Calculated properties

Task: estimate the PET-OMAD-S (machine-learned potential) result for Zn8Se3STe4 (I-4m2).
Answer: V/N 24.7 A^3/atom

Q: What does PET-OMAD-S (machine-learned potential) give for rutile VO2 (#136)?
A: The V/N is 9.5 A^3/atom.
Measurements on it find a volume of 9.77 Å³/atom (diffraction).

Q: What does PET-MAD-S 1.6 (machine-learned potential) give for Zn2SeO (#115)?
A: The V/N is 16.5 A^3/atom.

Task: estimate the PBE result for ordered Mg0.75Hg0.25F2 (#10).
Answer: V/N 13.1 A^3/atom

Q: What does PBE+D3(BJ) give for AlPO4 (#4)?
A: The V/N is 14.7 A^3/atom.
Experimentally, AlPO4 (P3221) has a volume of 12.88 Å³/atom (298 K, diffraction).

Q: What does PBE give for Cu3Al4 (#12)?
A: The V/N is 14.2 A^3/atom.

Q: What does SevenNet-l3i5+D3(BJ) (machine-learned potential) give for Pb3SnO4 (#6)?
A: The V/N is 18.9 A^3/atom.

Q: What does PBEsol give for ordered Cs0.5Na0.5HO (#6)?
A: The V/N is 18.0 A^3/atom.

Task: estimate the SevenNet-0 (machine-learned potential) result for SiPb (#186).
Answer: V/N 31.5 A^3/atom

Task: estimate the SevenNet-0 (machine-learned potential) result for YInHf2O7 (#5).
Answer: V/N 16.0 A^3/atom

Task: estimate the PET-OMat-S (machine-learned potential) result for CoAg (#194).
Answer: V/N 14.5 A^3/atom

Task: estimate the PET-MAD-S 1.6 (machine-learned potential) result for YIn2N3 (#164).
Answer: V/N 13.2 A^3/atom

Q: What does SevenNet-l3i5 (machine-learned potential) give for AuGa2 (Fm-3m)?
A: The V/N is 20.0 A^3/atom.
As measured, it has a volume of 18.57 Å³/atom (diffraction).

Task: estimate the PBE result for m-HfO2.
Answer: V/N 11.6 A^3/atom
As measured, HfO2 (P21/c) has a volume of 11.53 Å³/atom (diffraction).

Task: estimate the CHGNet 0.3.0 (machine-learned potential) result for ordered MgSe0.5S0.5 (#123).
Answer: V/N 19.3 A^3/atom

Q: What does LDA give for BiSb3O4Br4 (#107)?
A: The V/N is 19.1 A^3/atom.

Q: What does PBEsol give for ordered In0.5Ga0.5P (#156)?
A: The V/N is 22.7 A^3/atom.

Task: estimate the LDA result for Sc2Ge2S5 (P-3m1).
Answer: V/N 19.4 A^3/atom

Task: estimate the MACE-MPA-0 (machine-learned potential) result for LaYScAlO6 (I-4).
Answer: V/N 11.9 A^3/atom

Q: What does PBEsol+D3(BJ) give for Al4As3P (P-43m)?
A: The V/N is 21.7 A^3/atom.

Task: estimate the PBEsol result for HfCoGa (#189).
Answer: V/N 14.7 A^3/atom

Q: What does PET-OMat-S (machine-learned potential) give for CoPd3Ni2 (C2/m)?
A: The V/N is 13.3 A^3/atom.

Q: What does MACE-MPA-0 (machine-learned potential) give for ScGaAlInO6 (#146)?
A: The V/N is 10.9 A^3/atom.

Task: estimate the PBEsol result for ScInGa2Al4O12 (#6).
Answer: V/N 10.5 A^3/atom

Task: estimate the SevenNet-0 (machine-learned potential) result for K2PO3F (Pnma).
Answer: V/N 17.2 A^3/atom
When it is measured, the volume is 16.29 Å³/atom (diffraction).

Q: What does revPBE+D3(BJ) give for ordered Al0.25In0.25Ga0.5As (#6)?
A: The V/N is 23.8 A^3/atom.

Q: What does PBEsol give for vacancy-ordered double perovskite Cs2TeI6?
A: The V/N is 43.5 A^3/atom.

Task: estimate the rev-vdW-DF2 result for SnCdSSe (R3m).
Answer: V/N 29.0 A^3/atom

Task: estimate the PET-OMat-S (machine-learned potential) result for NbVN2 (#187).
Answer: V/N 9.8 A^3/atom

Q: What does GFN1-xTB (tight binding) give for CSi3 (#10)?
A: The V/N is 16.4 A^3/atom.

Task: estimate the PBE+D3(BJ) result for HfSSe (P-3m1).
Answer: V/N 23.0 A^3/atom

Task: estimate the PBEsol result for CdCoO2 (#166).
Answer: V/N 10.9 A^3/atom